## AlB3P2Bi2 in Cmm2
hybrid DFT (HSE06) results
remark: doubtful: it includes the strain energy of another functional's geometry
formation energy per atom: 0.40 eV atom⁻¹

## HgZn3S2Se2 in P3m1
AM05+U results
conduction-band effective mass: 0.11 m₀

## beryllium lead sulfide BePb2S3 in Immm
DFT (PBEsol) results
volume: 20.9 Å3/atom

## La2O2Te in I4/mmm, +1.5% uniaxial strain along [110]
DFT (PBEsol) results
strain energy per atom: 1.846 meV/atom
uniaxial stress (tension positive): 1.903 GPa

## ordered Ga0.25Al0.75N in P-4m2, (100) biaxial strain, ε = +2%
GW (G0W0@r2SCAN) results
theoretical smallest direct gap: 4.684 eV
expt.: Ga0.25Al0.75N (alloy, wurtzite, P63mc): band gap 5.25 eV (film, 300 K, deep-UV photoluminescence)

## strontium silver sulfide SrAg2S2 in P-3m1
PET-MAD-S 1.6 (machine-learned potential) results
lowest zone-centre optic mode frequency (negative when imaginary): 64.75 cm^-1

## intermetallic CaYIrRh3 in R3m, +2.4% [0001]/[1-100] shear strain
CHGNet 0.3.0 (machine-learned potential) results
remark: without LO-TO splitting
top zone-centre optical mode: 196 cm^-1

## intermetallic PdCu2 in C2/m, pressure: 2 GPa
DFT (r2SCAN) results
remark: without LO-TO splitting
top zone-centre optical mode: 250 cm^-1